[r²SCAN+rVV10, from the Fermi surface] HfTaSe4 in C2/m: direction-averaged plasma frequency = 3.49 eV
[perturbation theory (r²SCAN)] cubic RuTeSe in P2_13, #198: electronic contribution to the dielectric constant as entered in AMSET = 16.7
[r²SCAN+rVV10] Cu5As2 in Ibam: volume per atom = 13.2 Å³ per atom; vs experimental value: volume = 13.57 Å³/atom (diffraction)
[Boltzmann equation in the hybrid HSE06] CaSnO3 in R-3: coherence fraction κC/κL at 300 K (HSE06, BTE) = 2.39 %, anisotropy factor κ_lat(max)/κ_lat(min) at T = 300 K from the BTE with the HSE06 hybrid functional = 1.46, smallest eigenvalue of κ_lat (HSE06, phonon BTE, T = 300 K) = 9.14 W m⁻¹ K⁻¹, average phonon broadening relative to mode frequency at 300 K from the BTE with the HSE06 hybrid functional = 1.49 %, average κL at 300 K (HSE06, BTE) = 11.95 W m⁻¹ K⁻¹, HSE06 mean lattice thermal conductivity κ_lat at 300 K including boundary scattering in 20 nm grains = 4.01 W m⁻¹ K⁻¹; vs experimental value: CaSnO3 (Pnma): thermal conductivity = 0.0333 W/(cm K) (338.6 K, specimen density 5.08 g/cm3, 0.57% water absorption)
[a calculation of effective masses (r²SCAN on HSE06's structure, without spin-orbit coupling)] rhombohedral MgHgTe2 in R3m, #160: m*e along the lightest axis = 0.06 m0, electron effective mass in the heaviest direction = 0.12 m0, electron density-of-states effective mass = 0.07 m0, energy separation to the next conduction band at the CBM = 2.18 eV, minimum CB to CB+1 separation ΔE_min around the CBM = 2.11 eV, energy of the lowest opposite-spin conduction state above the conduction band minimum = 0.00 eV
[r²SCAN+rVV10] NbAs3O8 in Pc: net magnetic moment μ = 0.00 μ_B/atom
[r2SCAN] tetragonal Ta5GaSn2 in I4/mcm, #140: net magnetic moment μ = 0.00 μ_B/atom
[r²SCAN+DMFT at 600 K with a fixed double counting] trigonal MnCo5 in P-3m1, #164, double counting: fixed, bands: r2scan, kelvin: 600, wavelength: 5000: paramagnetic gap from the DMFT optics calculation = 0.0 eV, DMFT reflectance at 5000 nm = 89 %, optical absorption coefficient α at λ = 5000 nm (DMFT) = 40.9 per μm, ∫σ_DMFT(ω)dω/∫σ_band(ω)dω for ħω below 0.5 eV = 64 %, share of incident solar energy absorbed by a flat surface in DMFT = 29.2 %, daylight transmittance of a 10 nm film of the metal from dynamical mean-field theory = 21 %
[r2SCAN] cubic MgZr3N in Pm-3m, #221: photon-energy span of the hyperbolic band = 0.00 eV, C* = 5, L* = 76, color coordinate a* = -5, b* value = -1, lowest principal plasma energy = 3.72 eV
[r2SCAN] monoclinic Ca2(O2)F2 in C2/m, #12: computed bandgap = 4.23 eV
[r2SCAN] cubic Sc2CoZn in Fm-3m, #225: enthalpy of formation = -0.33 eV per atom
[r²SCAN's bands fitted to HSE06's (with spin-orbit coupling)] orthorhombic CaRh2O4 in Pnma, #62: HSE06+SOC band gap of the bands used = 2.76 eV
[r²SCAN+rVV10] wolframite-type indium niobate: computed bandgap = 3.79 eV
[HSE06] rhombohedral silver hexachlororhenate (Ag2ReCl6) in R-3, #148 (remark: without spin-orbit coupling): HSE06 conduction-band complexity factor = 1.5, HSE06 conduction-band effective mass in the light-mass direction = 2.61 m0, largest principal electron effective mass (HSE06) = 3.02 m0, smallest HSE06-calculated vertical energy difference between the electron band and the next band near the CB edge = 0.10 eV, assured n-type complexity factor calculated with the HSE06 hybrid functional = 1.1, assured HSE06 electron DOS effective mass = 2.56 m0
[HSE06] spinel cobalt chromite in Fd-3m, #227, temperature: 300 (remark: without scattering by spins): largest eigenvalue of the κl tensor at 300 K (HSE06 + BTE) = 54.60 W m⁻¹ K⁻¹, directionally averaged lattice thermal conductivity κL of the isotopically pure crystal at 300 K from the HSE06 phonon BTE = 55.29 W m⁻¹ K⁻¹, lattice thermal conductivity along the a axis at 300 K from the Boltzmann transport equation with HSE06 = 54.60 W m⁻¹ K⁻¹, bb component of the lattice thermal conductivity tensor at 300 K (BTE with HSE06 force constants) = 54.60 W m⁻¹ K⁻¹, c-axis κl at T = 300 K obtained by solving the BTE at the HSE06 level = 54.60 W m⁻¹ K⁻¹
[AMSET without the carriers' screening of phonons (r²SCAN's bands fitted to HSE06's, with spin-orbit coupling)] MgCd7O8 in P3m1: n-type carrier mobility at 900 K computed with AMSET = 36 cm2/V·s, maximum n-type power factor at 900 K (AMSET) = 4.1 μW/(cm K²), Seebeck coefficient calculated with AMSET at 900 K and an electron concentration of 10¹⁹ cm⁻³ = -246 μV/K, peak n-type ZT at 900 K with an assumed lattice thermal conductivity = 0.29, second-best-axis μn at 900 K computed with AMSET = 37 cm2/V·s, 1/τ_POP (electrons, pure crystal, 900 K) = 170.1 per ps